Computed values

| Crystal | Symmetry | Case | Theory | Calculated electronic band gap [eV] | expt. |
|---|---|---|---|---|---|
| ordered MoSe1.5Te0.5 | P3m1, trigonal | at 4 GPa | PBE0@PBE | 1.51 | MoSe1.5Te0.5 (alloy, P63/mmc): optical gap = 1.42 eV (1 layer, photoluminescence peak) |
| chalcopyrite SnZnAs2 | - | at 1.5 GPa | revPBE | 0.00 | SnZnAs2 (I-42d) at ambient pressure: band gap = 0.73 eV |
| AuMg | R-3m, rhombohedral | - | GGA-PBEsol | 0.00 | - |
| PbHfBa2O6 | P4/mmm, tetragonal | on the lattice of Ba2TiPbO6 | HSEsol | 1.68 | - |
| MnMgF4 | Cmmm, orthorhombic | +2% uniaxial strain along [010] | BLYP+U | 3.96 | - |
| Al11Ni2TaTi2 | P4mm, tetragonal | +3% biaxial strain in the (100) plane, other dimensions held | GGA-PBEsol | 0.00 | - |
| GaAgO2 | R3m, rhombohedral | - | GGA-PBE | 0.28 | GaAgO2 (α, R-3m): band gap = 2.4 eV |
| GeHf3O8 | C2 | - | rVV10 | 4.15 | - |